DFT results

| formula | space group | theory | remark | result | experiment |
|---|---|---|---|---|---|
| MnSiO3 clinopyroxene | - | MS2, Reuss's bound, as under hydrostatic pressure | - | bulk modulus 82 GPa | bulk modulus 102 GPa (clinopyroxene P21/c) |
| α-MgH2 | P42/mnm | revPBE+D3 | - | E_form -0.20 eV atom⁻¹ | formation enthalpy -75.3 kJ/mol (rutile) |
| Na2CdGe2S6 | Cc | revPBE | it relaxed far from the starting structure | E_form -0.67 eV atom⁻¹ | - |
| K2Te | Fm-3m | B3LYP | - | calculated smallest direct band-gap energy E_g,dir 3.26 eV | - |
| Gd-211 (BaGd2CuO5) | - | BLYP | of the electrons alone, at long wavelengths | optical refractive index 2.53; birefringence 0.451 | - |
| euclase (BeAlSiO4(OH)) | - | LDA | - | bulk modulus 156 GPa | bulk modulus 159 GPa (euclase, single crystal, isothermal, pressure derivative assumed 4, static compression) |
| ceria (CeO2) | - | PBE | - | E_form -3.43 eV atom⁻¹ | formation enthalpy -1088.7 kJ/mol (298 K) |
| NaCl-type BaTe | - | r2SCAN | - | average volume per atom 44.1 Å³ per atom | volume 42.62 Å³/atom (diffraction) |